DFT results

| formula | symmetry | case | method | remark | result | observed |
|---|---|---|---|---|---|---|
| LaMoN3 | Pna2_1 | start: r²SCAN | G0W0 from r²SCAN | - | Eg,dir − Eg (G0W0 on r2SCAN) 0.00 eV | - |
| MgHf2Ge2 | P4/mbm | without spin polarization | r²SCAN | - | calculated bandgap 0.00 eV | - |
| Ba2LaI7 | R-3m | - | HSE06 | - | calculated bandgap 3.93 eV | - |
| CuFe5O8 | R-3m | - | r²SCAN+U | - | magnetic moment 0.36 μB per atom | Cu0.5Fe2.5O4 (alloy, Fd-3m): saturation moment per atom 0.7 μB (saturation magnetization at 10 K) |
| Na3NiF6 | P21/c | - | r²SCAN+U | - | crystal density 3.39 g/cm3; formation energy with respect to competing phases -5 meV per atom | - |
| Bi2SiO4Cl2(100) | C2/c | - | r²SCAN+rVV10 | - | surface energy σ 0.30 J m-2 | - |
| Fe2Ni6N | Fm-3m | - | PBEsol | - | ρph(300 K) along the most conductive axis 45.71 μΩ cm; mean spin polarization of the phonon-limited electrical conductivity 81 %; magnitude of the average transport spin polarization (electron–phonon scattering only) 81 %; highest spin polarisation of the phonon-limited conductivity along any direction 81 % | - |
| Li9Sn2Si | P-3m1 | - | the RPA on formation and cohesion (on PBEsol's orbitals) | from white Sn | ΔEf^RPA -0.37 eV per atom | - |